Computed values

Task: estimate the WC result for Cu$_{3}$Ag in C2/m.
Answer: density of states within about 0.2 eV of the Fermi energy 0.298 states/eV per atom and average Fermi velocity 10.05 10⁵ m/s

Q: What does HSE06 give for ordered Hf$_{0.25}$Zr$_{0.75}$O$_{2}$ in I$\bar{4}$2m (biaxially strained by +0.75% in the (100) plane)?
A: The reflectance R at λ = 589 nm is 13.63 %, the index of refraction at 589 nm is 2.171, the k at 589 nm is 0.000 and the index of refraction at 193 nm is 2.982.

Q: What does HSE03 give for Zn$_{2}$OSe in P4/nmm?
A: The calculated E$_{g}$ (direct) is 1.609 eV.

Task: estimate the r2SCAN result for SnZn$_{5}$Ru$_{6}$ in Cmmm.
Answer: calculated density 10.36 g/cm3, mean NN distance 2.583 Å, a-axis lattice constant 4.297 Å, lattice constant b 12.89 Å, unit-cell parameter c 6.087 Å and average Zn-site bond length (first coordination sphere) 2.719 Å

Q: What does HSE06 give for PbSrF$_{6}$ in R$\bar{3}$?
A: The calculated E$_{gap}$ is 6.11 eV.

Task: estimate the r2SCAN result for Zr$_{6}$HfSc in P$\bar{6}$m2.
Answer: cell volume per atom 23.4 A^3/atom

Task: estimate the r2SCAN result for AlIn$_{6}$P$_{2}$Sb$_{5}$ in R3m.
Answer: calculated E$_{gap}$ 0.00 eV

Task: estimate the PBEsol result for CdLi$_{2}$GeSe$_{3}$Te in Cm.
Answer: electron effective mass m* 0.16 m0

Task: estimate the r2SCAN result for Au$_{2}$Ti in I4/mmm (biaxially strained by +1.5% in the (110) plane).
Answer: cell volume per atom 17.2 A^3/atom
When unstrained Au2Ti (I4/mmm) is measured, the volume is 16.74 Å³/atom (diffraction).

Task: estimate the r2SCAN-L result for ordered Hg$_{0.125}$Cd$_{0.875}$S$_{0.75}$Se$_{0.25}$ in P3m1.
Answer: harmonic mean of the directional hole effective masses 0.343 m0

Q: What does PBEsol give for BaSrRhH5 in Imm2 (+2.4% uniaxial strain along [100])?
A: The cell volume per atom is 14.7 A^3/atom.

Q: What does HSE06 give for In$_{2}$Cu$_{2}$AgNi in P3m1?
A: The lowest ω$_{opt}$(Γ) (< 0 if imaginary) is 52.77 1/cm.

Q: What does PET-OMAD-S+D3(BJ) (machine-learned potential) give for MgSiO$_{3}$ ilmenite (under biaxial strain of +3% in the (11$\bar{2}$0) plane, other dimensions fixed)?
A: The strain-induced change in total energy is 21.80 meV per atom and the mean in-plane stress (negative in compression) is 12.44 GPa.

Q: What does BEEF-vdW give for C$_{8}$H$_{2}$Cl$_{4}$O$_{4}$ in C2/m?
A: The cell volume per atom is 15.7 A^3/atom.

Q: What does r2SCAN give for ordered Hf$_{0.5}$Zr$_{0.5}$NbGa in P4/mmm?
A: The reflectance R at λ = 589 nm is 50.60 %, the index of refraction at 589 nm is 2.958, the k at 589 nm is 2.879, the index of refraction at 193 nm is 2.042 and the k at 193 nm is 1.925.

Q: What does HSE06 give for ZnPb$_{3}$STe$_{3}$ in R3m?
A: The calculated E$_{gap}$ is 1.41 eV.

Q: What does HSE06 give for Cd$_{5}$TaSc$_{4}$ in P4/mmm?
A: The lowest ω$_{opt}$(Γ) (< 0 if imaginary) is 56.94 1/cm.

Q: What does HSE06 give for Mo$_{2}$V in P$\bar{3}$m1 (remark: doubtful: it includes the strain energy of another functional's geometry)?
A: The ΔE$_{f}$ is -0.12 eV atom⁻¹.

Task: estimate the WC result for CuAg$_{3}$Co$_{3}$Rh in P$\bar{4}$m2.
Answer: density of states within about 0.2 eV of the Fermi energy 1.097 states/eV per atom, near-E$_{F}$ spin polarization -68.14 % and maximum atom-resolved spin moment 1.760 Bohr magnetons

Task: estimate the r2SCAN result for GeSiC in I$\bar{4}$m2.
Answer: density of states within about 0.2 eV of the Fermi energy 0.106 states/eV per atom

Q: What does MS2 give for β-AlCo?
A: The density of states within about 0.2 eV of the Fermi energy is 0.352 states/eV per atom and the average Fermi velocity is 2.615 10⁵ m/s.

Task: estimate the MACE-MPA-0 (machine-learned potential) result for Cu3Au-type Cu$_{3}$Pt (-1.5% [110] uniaxial strain).
Answer: strain-induced change in total energy 1.579 meV per atom and stress along the uniaxial loading direction (positive for tension) -2.685 GPa

Task: estimate the HSE06 result for SnGe2C3Si2 in P1 (-2.4% biaxial strain in the (001) plane).
Answer: calculated E$_{g}$ (direct) 0.704 eV, strain-induced change in total energy 15.05 meV per atom and mean in-plane stress (negative in compression) -7.256 GPa

Task: estimate the RPA@r2SCAN result for IrAuY$_{2}$ in Fm$\bar{3}$m (remark: doubtful: it includes the strain energy of another functional's geometry).
Answer: ΔE$_{f}$ -0.85 eV atom⁻¹